| formula | space group | case | experiment | theory | remark | result |
|---|---|---|---|---|---|---|
| Co3GaSn2 | P6/mmm | (20-21) surface | - | r2SCAN meta-GGA | - | vacuum work function 4.51 eV |
| SrAu₂Ga₂ | No. 129 | neutral gallium vacancy, Ga-rich limit | - | r2SCAN meta-GGA | - | formation enthalpy 1.02 eV |
| B19 MoIr | Pmma | (100) surface | - | DFT-LDA | - | surface energy 3.03 J m-2 |
| Ti₅CN₄ | No. 166 | - | - | r2SCAN meta-GGA | - | γ (most stable face and termination, N-rich limit) 1.56 J m-2; work function of the most stable termination of the lowest-energy surface in the N-rich limit 2.99 eV |
| Mg₃Nb₂O₈ | No. 15 | - | - | r2SCAN meta-GGA | - | elastic shear modulus 78 GPa; modulus of elasticity 196 GPa |
| LaAgF₄ | No. 174 | - | - | TASK | - | calculated TASK lowest direct band gap minus fundamental band gap 0.03 eV |
| Cr₂Ta₂O₁₁ | No. 166 | - | - | HSE06 hybrid DFT | - | calculated lowest direct bandgap 3.18 eV; calculated band gap with SOC 3.11 eV |
| thiospinel ZnCo₂S₄ | - | neutral sulfur vacancy, S-rich limit | - | r2SCAN meta-GGA | - | formation enthalpy 2.75 eV |
| ScSeI | Pmmn | - | - | rev-vdW-DF2 | - | formation energy from the elements -1.54 eV per atom |
| L12 NiPd₃ | - | (111) surface | - | r2SCAN meta-GGA | - | vacuum work function 4.87 eV |
| U₂C₂Se | No. 164 | (011̄1) surface, slab: large | - | RPBE | - | ΔE_H (RPBE) -0.34 eV; RPBE adsorption energy of CH₃ 0.47 eV; ΔE(*H) − ΔE(*CH₃) (GGA-RPBE) -0.81 eV |
| AgZn₃InS₅ | No. 4 | - | - | r2SCAN meta-GGA | - | D_calc 4.48 g/cm^3; energy relative to the most stable decomposition products 17 meV per atom; cohesive energy 3.25 eV per atom |
| PbTi₂O₆ | No. 60 | - | - | r²SCAN+rVV10 | - | elastic shear modulus 77 GPa; modulus of elasticity 203 GPa |
| β-FeP4 | C2/c | - | - | r2SCAN meta-GGA | - | B0 147 GPa |
| ZnInAsTe | No. 160 | - | - | r2SCAN meta-GGA | - | lowest energy change on exchanging the positions of two dissimilar atoms 0.34 eV |
| Co₆GeSi | No. 123 | (001) surface | - | r2SCAN meta-GGA | - | surface energy 2.17 J m-2 |
| RbTa(PO₄)₂ | No. 12 | - | - | r2SCAN meta-GGA | - | elastic shear modulus 17 GPa; modulus of elasticity 42 GPa |
| Ni₃RhGe₄ | No. 11 | - | - | r2SCAN meta-GGA | - | magnetic moment 0.00 Bohr magnetons per atom |
| Ba₂MnSe₃ | No. 62 | - | - | HSE06 hybrid DFT | - | calculated lowest direct bandgap 2.53 eV |
| GaTa₄Se₈ | No. 216 | - | volume 21.37 Å³/atom (293 K, diffraction) | r2SCAN meta-GGA | - | average volume per atom 21.9 Å^3/atom |
| Cr₈Rh | No. 139 | neutral chromium vacancy, Cr-rich limit | - | r2SCAN meta-GGA | - | formation enthalpy 1.89 eV |
| BaSn₃ | No. 194 | (101̄0) surface | - | r2SCAN meta-GGA | on (10−10), O next to Ba, H to Sn | DFT-r2SCAN reaction barrier for H₂O dissociation from the adsorbed molecular precursor 1.04 eV; DFT-r2SCAN reaction barrier for H₂O dissociation starting from the free molecule and clean surface 0.45 eV; ETS(H₂O dissociation, r²SCAN) 0.45 eV |
| NpHBr2 | P63/mmc | - | - | r²SCAN+rVV10 | - | D_calc 6.96 g/cm^3; energy relative to the most stable decomposition products 22 meV per atom; cohesive energy 4.06 eV per atom |
| SnWO4 | Pnna | - | - | r2SCAN meta-GGA | - | elongation ratio of the Wulff shape 1.162; flatness of the equilibrium crystal shape 1.06; area fraction of the dominant facet family in the Wulff shape 46 %; Wulff-averaged surface energy 0.38 J m-2; formation energy of a 5 nm nanoparticle -1.980 eV per atom; sphericity of the Wulff shape 0.91 |
| CsLu₂CuSe₄ | No. 63 | (130) surface | - | r2SCAN meta-GGA | - | E_vac − E_VBM 4.25 eV |
| Co₁₄Pd₂Si₁₆B | No. 1 | without spin polarization | - | r2SCAN meta-GGA | - | average volume per atom 11.7 Å^3/atom |
| ZrW2 | Fd-3m | - | - | RPBE | - | ΔE_Cl (RPBE) -2.50 eV |
| CdGa₄As₄Se | No. 160 | cadmium-on-gallium antisite defect | - | the study of a defect in DD-RSH-CAM (in r²SCAN's lattice) | - | DD-RSH-CAM donor transition level below the conduction band minimum 1.27 eV; DD-RSH-CAM acceptor ionisation energy of the defect, measured from the valence band edge 0.44 eV; deepest defect level from the nearest band edge (DD-RSH-CAM) 0.44 eV |
| Pb2Mg(BO3)2 | C2/m | - | - | G₀W₀@r²SCAN (with r²SCAN's spin-orbit coupling added) | - | calculated min. direct gap (G0W0, incl. SOC) 4.46 eV; calculated energy difference between the lowest direct and fundamental quasiparticle gaps (G₀W₀ including spin–orbit coupling) 0.37 eV |
| Sr2MnSn2O8 | C2/m | - | - | r²SCAN+U | - | maximum local magnetic moment 2.68 Bohr magnetons; saturation magnetization 0.00 T; FM stabilisation energy against the most favourable competing order -5 meV per magnetic atom |
| Ag₂₄CoP₂₄S₂₃ | No. 1 | - | - | r2SCAN meta-GGA | - | D_calc 4.61 g/cm^3; energy relative to the most stable decomposition products 87 meV per atom; cohesive energy 3.22 eV per atom |
| Sc₄SbS₂ | No. 63 | - | - | r²SCAN+rVV10 | - | magnetic moment 0.00 Bohr magnetons per atom |